First-principles data

DFT-r2SCAN run on cubic TiWCuAl (F-43m) (remark: without LO-TO splitting) finished: highest optical phonon frequency at Γ = 297 cm^-1
MACE-MPA-0 (machine-learned potential) run on alpha′-Ag3In, (001)-plane biaxial strain: -1.5% (remark: without LO-TO splitting) finished: highest optical phonon frequency at Γ = 138 cm^-1
DFT-PBEsol run on rhombohedral MgSiN2 (R-3m) (remark: without LO-TO splitting) finished: highest optical phonon frequency at Γ = 765 cm^-1 [measured: MgSiN2 (wurtzite-derived orthorhombic, Pna21): highest zone-centre phonon 1026 cm⁻¹ (powder, Raman)]
PET-OMAD-S (machine-learned potential) run on AgCd (Pm-3m), at 6 GPa (remark: without LO-TO splitting) finished: highest optical phonon frequency at Γ = 160 cm^-1
DFT-r2SCAN run on BaAlGa (P-6m2) (remark: without LO-TO splitting) finished: highest optical phonon frequency at Γ = 260 cm^-1
DFT-PBEsol run on AuCu3-type YPt3, (001) biaxial strain, ε∥ = +2%, ε⊥ = 0 (remark: without LO-TO splitting) finished: highest optical phonon frequency at Γ = 188 cm^-1
MACE-MPA-0 (machine-learned potential) run on TiAgIn2 (P3m1) (remark: without LO-TO splitting) finished: highest optical phonon frequency at Γ = 195 cm^-1
DFT-PBE run on rock-salt ScAs (Fm-3m), at 15 GPa (remark: without LO-TO splitting) finished: highest optical phonon frequency at Γ = 300 cm^-1